Computed values

crystal & space group & case & functional & remark & volume [Å³ per atom] & measured \\
\hline
SiSSe & No. 46 & - & PET-OMat-S+D3(BJ) (machine-learned potential) & - & 25.8 & - \\
IrV$_3$TiZr & No. 160 & - & r2SCAN+rVV10 & - & 15.6 & - \\
AlLa$_2$O$_2$ & No. 139 & - & HSEsol+SOC & - & 23.2 & - \\
GaIn5As3Sb3 & Pmm2 & +1.2% uniaxial strain along [100] & N12 & - & 30.5 & - \\
C$_{16}$H$_{28}$N$_2$S$_2$Zn & No. 5 & - & HSE06+D3 & - & 9.4 & - \\
ordered Si$_{0.5}$Sn$_{0.5}$ & No. 186 & (0001) plane strained biaxially by +1% & PET-OMAD-S (machine-learned potential) & - & 27.3 & - \\
AgTlVF6 & F-43m & -4.5% biaxial strain in the (111) plane & DFT (PBEsol) & - & 16.5 & - \\
GaBSbAs & No. 25 & - & DFT (PBEsol) & - & 20.2 & - \\
NpSi$_3$ & No. 123 & - & MACE-MPA-0 (machine-learned potential) & - & 16.2 & - \\
Ba$_2$Ca$_2$SbBiS & No. 107 & - & hybrid DFT (HSE06) & - & 35.9 & - \\
Ga$_2$MgSSe$_3$ & No. 1 & - & PET-OMat-S+D3(BJ) (machine-learned potential) & - & 24.1 & - \\
antifluorite dipotassium oxide & No. 225 & - & AM05 & - & 21.9 & volume 22.22 Å³/atom (diffraction) \\
SnCoF$_6$ & No. 148 & - & DFT (PBEsol) & - & 13.4 & volume 13.65 Å³/atom (diffraction) \\
AlFeRu$_2$ & No. 225 & (110) plane strained biaxially by +1.6% & DFT (LDA) & not the ground state & 12.7 & - \\
CuMo$_2$Al$_3$ & No. 123 & - & DFT (PBEsol) & - & 14.6 & - \\
YAl$_2$ (yttrium dialuminide) & No. 227 & - & hybrid DFT (HSE06) & - & 20.3 & - \\
Ta7Mo & R-3m & - & DFT (PBEsol) & - & 17.3 & - \\
SbAlF$_6$ & No. 148 & - & DFT (r2SCAN) & - & 13.3 & - \\
Sc2C & P-3m1 & -2.25% biaxial strain in the (0001) plane & DFT (PBEsol) & - & 16.8 & - \\
Co$_6$Mo$_7$ & No. 166 & - & DFT (PBEsol) & - & 12.7 & - \\
SrIn & R-3m & started as R-3m & PET-OMAD-S (machine-learned potential) & - & 35.2 & - \\
Sn$_2$MoS$_4$Se$_2$ & No. 12 & - & rev-vdW-DF2 & - & 22.4 & - \\
C$_9$H$_6$FeO$_8$ & No. 2 & - & rVV10 & - & 11.5 & volume 11.81 Å³/atom (100 K, diffraction) \\
Ga$_2$Al$_2$ScN$_5$ & No. 44 & 40% unlike-species pairs, Imm2 ordering & DFT (r2SCAN) & - & 11.6 & - \\
IrZr & No. 123 & - & hybrid DFT (HSE06) & - & 17.5 & IrZr (Pm-3m): volume 18.26 Å³/atom (diffraction) \\
Mo$_5$Al$_2$ & No. 12 & - & PET-OMAD-S (machine-learned potential) & - & 15.1 & - \\
Ga$_2$Al$_2$BaO$_7$ & No. 176 & at 3 GPa & DFT (r2SCAN) & - & 12.0 & - \\
IrAlO4 & I41md & -1% uniaxial strain along [110] & DFT (PBEsol) & - & 9.8 & - \\
SrHgS2O8 & R-3 & - & SevenNet-l3i5 (machine-learned potential) & - & 13.5 & - \\
RbPrSe2 & R-3m & at 1 GPa & CHGNet 0.3.0 (machine-learned potential) & - & 32.9 & RbPrSe2 (R-3m) at ambient pressure: volume 32.34 Å³/atom (153 K, diffraction) \\
BiYLa$_2$Te$_2$ & No. 44 & under uniaxial strain of -1.2% in the [001] direction & DFT (r2SCAN) & - & 33.3 & - \\
ZnInAsSe & R3m & +1.5% biaxial strain in the (0001) plane & WC & - & 25.9 & - \\